Calculated properties

Q: What does revM11 give for AlIn₂N₃ (P3m1, No. 156) (-1% axial strain in the [0001] direction)?
A: The calculated bandgap energy is 6.85 eV.

Task: estimate the MACE-MPA-0 (machine-learned potential) result for BiCu₄In₄Sb₃ (P4̄3m, No. 215).
Answer: wavenumber of the lowest-lying optical phonon at the Brillouin zone centre (negative if imaginary) 41.91 1/cm

Task: estimate the DFT (PBEsol) result for Ti2NbNi (P4/mmm).
Answer: lattice parameter a 3.092 Å, lattice parameter c 6.236 Å, volumetric mass density 6.887 g/cc and avg. NN distance rNN 2.658 Å

Q: What does DFT (PBEsol) give for HfZrN2 (P63/mmc)?
A: The intrinsic resistivity at 300 K is 23.3 uOhm cm.

Q: What does r2SCAN meta-GGA give for Al₅Pt (P3̄m1, No. 164)?
A: The mean density of states in a window of roughly ±0.2 eV centred on EF is 0.358 states/eV per atom, the unscreened plasma energy averaged over polarisation directions is 7.786 eV, the free-carrier plasma energy in the ab plane is 7.560 eV, the free-carrier plasma energy in the c direction is 8.218 eV, the orientation-averaged ρλ product is 9.418 10⁻¹⁶ Ω m² and the resistivity–mean free path product in the basal plane is 10.21 10⁻¹⁶ Ω m².

When F2Mg (P42/mnm) is measured, the band gap is 12.2 eV.
Q: What does GW (G0W0@r²SCAN) give for fluorite-type F₂Mg (Fm3̄m, No. 225)?
A: The calculated bandgap energy is 10.83 eV.

Q: What does optPBE-vdW give for As₂Hg₃In₃PSe₃ (Cm, No. 8) (+4.5% isotropic strain within the (010) plane)?
A: The cell volume per atom is 31.7 Å^3/atom.

Task: estimate the BLYP result for Al₃CuIn₂Y₃ (P6̄2m, No. 189).
Answer: mean density of states in a window of roughly ±0.2 eV centred on EF 0.473 states/eV per atom

In experiments on unstrained HgO (Pnma), the band gap is 2.2 eV (at an unstated temperature).
Q: What does evGW0@r²SCAN give for orthorhombic HgO (+1% isotropic strain within the (001) plane)?
A: The calculated bandgap energy is 2.87 eV.

Task: estimate the HISS result for In₂MgO₆Zn₂ (R3m, No. 160) (+2% isotropic strain within the (112̄0) plane).
Answer: calculated bandgap energy 3.40 eV

Q: What does DFT (PBEsol) give for ordered In₀.₂Ga₀.₆Al₀.₂P (Imm2, No. 44)?
A: The formation energy per atom is -0.39 eV atom⁻¹.

Task: estimate the HSE06 hybrid DFT result for AlCu₂GaOSe₃ (P1, No. 1).
Answer: calculated bandgap energy 1.31 eV